Calculated properties

| Formula | Symmetry | System | Functional | Remark | Maximum zone-center phonon frequency (no LO-TO splitting) [cm^-1] | experimental value |
|---|---|---|---|---|---|---|
| ScRbGeBr3Cl3 | P1 | - | r²SCAN | without LO-TO splitting | 301 | - |
| Sn5Mg | P-62m | +2.25% uniaxial strain along [0001] | HSE06 | without LO-TO splitting | 149 | - |
| Ag2LaSrGe2 | P-3m1 | - | SevenNet-0 (machine-learned potential) | without LO-TO splitting | 149 | - |
| YCuSn | P63mc | on the lattice of YAuSn | PBEsol | without LO-TO splitting | 176 | - |
| V4Ti2CN5 | P3m1 | - | PET-OMat-S (machine-learned potential) | without LO-TO splitting | 731 | - |
| orthorhombic copper metagermanate | Pmma | -0.5% biaxial strain in the (001) plane | rVV10 | not the ground state; without LO-TO splitting | 783 | unstrained CuGeO3 (Pmma): highest zone-centre phonon 879 cm⁻¹ (Raman scattering) |
| HgAu2SiS3Se | Cm | - | r²SCAN | without LO-TO splitting | 503 | - |
| AuKCsAs | Ama2 | - | HSEsol+SOC | without LO-TO splitting | 219 | - |
| Y3ZnAl3Si2 | P-62m | - | PET-OMat-S (machine-learned potential) | without LO-TO splitting | 282 | - |
| CoPdGe4 | R-3m | -3% biaxial strain in the (0001) plane | PET-OMat-S (machine-learned potential) | without LO-TO splitting | 260 | - |
| Bi2Sn3As6 | R3m | - | PBEsol | without LO-TO splitting | 178 | - |
| SbNO | P32 | - | PBEsol | without LO-TO splitting | 825 | - |
| BaNaSeF | P4/nmm | - | r2SCAN+D3(BJ)-ATM | without LO-TO splitting | 293 | - |
| Ga3Ru2 | I4/mmm | +0.75% uniaxial strain along [100] | PBEsol | without LO-TO splitting | 239 | - |
| lead hafnium oxide | R-3 | - | PBEsol | without LO-TO splitting | 647 | - |
| Co2Ru2YLaB4 | C222 | +0.75% uniaxial strain along [100] | CHGNet 0.3.0 (machine-learned potential) | without LO-TO splitting | 469 | - |